| Compound | Symmetry | System | Functional | Remark | Result | experiment |
|---|---|---|---|---|---|---|
| Cd2SnSiAs4 | I-4 | - | perturbation theory (r2SCAN) | - | high-frequency dielectric constant used as input to AMSET 12.6 | - |
| K5AgO2S | P4/mmm | - | BSE on r2SCAN | - | linear dichroism at the S 1s absorption edge 0.17 Mb; E_CBM − E_peak for the first S K-edge XANES peak (BSE) -1.5 eV | - |
| InSb4Te7 | P-3m1 | - | optB86b-vdW | - | average volume per atom 32.1 A^3/atom | - |
| Rb2CdGeTe4 | I-42m | - | r²SCAN | - | bulk modulus B 18 GPa | - |
| La3Cu2 | I4/mmm | (1 0 7) face | r²SCAN | - | surface formation energy 0.81 J m-2 | - |
| TiTaAl6 | P4/mmm | (112) surface | r²SCAN | - | electron work function 4.25 eV | - |
| Rh3CdB | Pm-3m | - | r²SCAN | - | proportion of the positive part of the thermal expansion coefficient α at 300 K cancelled by phonons with Grüneisen parameter γ < 0, from the r2SCAN functional 0.00 %; direction-averaged CLTE at 300 K (full QHA with r2SCAN) 10.2 ppm/°C; per-kelvin thermal expansion mismatch stress on a silicon wafer (using the r2SCAN expansivity) 2.43 MPa/K | - |
| FeCo8 | I4/mmm | gap: HSE06 | an index that was given by hand | with an index that was given by hand | mask's best-focus shift between two pitches 9.7 nm; thickness giving an optical density (OD) of 3 at a wavelength of 193 nm 102 nm; dense L/S contrast of the mask 97.2 %; n_film(193 nm) 1.21; imaginary part of the film's refractive index at 193 nm 1.08 | - |
| orthorhombic lanthanum scandate | - | (1 0 1) face | r²SCAN | - | surface formation energy 1.42 J m-2 | - |
| Zn3BeTe4 | P-43m | - | r2SCAN's bands and phonons, by Fröhlich's formula | - | Fröhlich parameter max(α_e, α_h) with r²SCAN phonons 0.5 | - |
| Sc3MnNi8 | R3m | - | r²SCAN | - | largest atomic magnetic moment 4.03 μ_B; magnetisation μ_0M 0.40 T; magnitude of the spin polarization at the Fermi level 46 %; min(E_non-FM) − E_FM 19 meV per magnetic atom | - |
| Li3VCl6 | C2 | - | r²SCAN | - | modulus of elasticity in shear 13 GPa; Young's modulus 31 GPa | - |
| ordered GaAs0.75P0.25 | P-43m | - | r2SCAN+rVV10 | - | a-axis lattice thermal conductivity at 300 K (r2SCAN, phonon BTE) 39.45 W/m-K; b-axis κ_l at T = 300 K obtained by solving the BTE with the r²SCAN functional 39.45 W/m-K; κ_L along c at 300 K (r2SCAN-BTE) 39.45 W/m-K; cutoff MFP giving half of the total lattice thermal conductivity at 300 K by the BTE with the r2SCAN meta-GGA 377.4 nm; mean κ_lat at 300 K with no phonon–isotope scattering (r2SCAN phonon BTE) 40.16 W/m-K; 4ph scattering rate Γ_4ph normalised by the total rate for heat-carrying modes at 300 K (BTE with r2SCAN force constants) 9.0 % | - |
| rubidium tetrabromozincate | Pnma | - | r²SCAN | - | ΔE_f -1.64 eV per atom | - |
| CaCd2Se3 | Cc | - | r²SCAN | - | magnetization M 0.00 μB per atom | - |
| chalcopyrite silver aluminium selenide | - | - | HSEsol | - | ΔE_f -0.75 eV per atom | - |
| Y3HfN4 | Cmmm | - | r²SCAN | - | majority-minus-minority spin polarisation of the current 0.00 %; smallest principal value of the plasma frequency tensor 4.74 eV; highest Drude plasma frequency along any direction 5.01 eV; ρ_0λ 19.0 10⁻¹⁶ Ω m²; resistivity–mean free path product along the most favorable axis 18.3 10⁻¹⁶ Ω m²; resistivity × electron MFP, worst axis 20.4 10⁻¹⁶ Ω m² | - |
| Cu2AlBSe4 | I-4 | gap: HSE06, wavelength: 800, thickness: 500 | an independent-particle absorption spectrum (r2SCAN, shifted to HSE06's gap) | - | calculated offset of the absorption edge above E_g 0.15 eV; index of refraction n for 800 nm light 2.75; Δn at 800 nm 0.012 | - |
| Hg4Te3S | P-43m | temperature: 300 | Boltzmann equation in the hybrid HSE06 | - | phonon ⟨Γ/ω⟩ at 300 K (HSE06, BTE) 7.92 %; wave-like tunneling fraction of κ_L at 300 K from the Boltzmann transport equation with HSE06 21.62 % | - |
| Ho2SBr2 | R-3m | - | r2SCAN, with a whole hole | - | cross-section σ at the first sulfur K-edge NEXAFS peak with a full 1s hole 0.147 Mb; full-core-hole first-peak position in S 1s XAS 2473.35 eV; S K-edge energy at the first inflection point (full core hole) 2472.7 eV; position of the sulfur K-edge absorption maximum in the full core-hole (FCH) approximation 2476.2 eV | - |
| Zr4AlN2 | Cmcm | - | phonons alone in r2SCAN, at 300 K | - | electron MFP at 300 K from r²SCAN 5.1 nm | - |
| CuIn2PS2 | I-4m2 | temperature: 300 | HSE06 | - | c-axis lattice thermal conductivity at 300 K from the Boltzmann transport equation with HSE06 7.30 W/m-K | - |
| TaVB4 | P6/mmm | - | LDA | - | repulsive spin-fluctuation interaction strength μ_s 0.26 | - |
| Ac3InS6 | Cmc21 | (2 2 1) face | r2SCAN+rVV10 | - | surface formation energy 0.67 J m-2 | - |
| BiMg2FeO6 | R3 | - | r2SCAN+U | - | ΔE_f -2.00 eV per atom | - |
| stannite Cu2HgGeTe4 | I-42m | (001) surface | r2SCAN+rVV10 | - | IP 4.78 eV | - |
| MgCdZn2S4 | I-4 | bands: hse06, direction: fastest, kelvin: 300, field: 100, length: 50 | ensemble Monte Carlo (on r2SCAN's valleys corrected by HSE06) | - | average electron transit velocity for the first 50 nm traveled in a 100 kV/cm field 1.87 10⁷ cm/s; electron mobility parallel to the electric field (Monte Carlo) 390 cm²/(V s) | - |
| La4Ge3 | I-43d | - | HSE06 | - | average volume per atom 29.7 A^3/atom | - |
| LiVF5 | C2/c | - | r2SCAN+U | - | average volume per atom 12.2 A^3/atom | - |
| wolframite-type manganese molybdate | P2/c | start: HSE06 | spin-polarised G0W0 from HSE06 (with r2SCAN+U's spin-orbit coupling added) | - | E_g (HSE06+G0W0+SOC) 2.85 eV; exchange splitting of the conduction band minimum from G0W0 on top of HSE06 including spin-orbit coupling 0.00 eV; energy of the lowest unoccupied d state above the CBM (G0W0 on HSE06, with SOC) 0.00 eV | - |
| Cu2MgO3 | Pmmn | - | r2SCAN+U | - | average volume per atom 9.9 A^3/atom | volume = 9.94 Å³/atom (diffraction) |
| Y3ScO6 | R-3 | - | strained cells' stresses (r2SCAN+rVV10) | - | longitudinal modulus M passed to AMSET 250 GPa | - |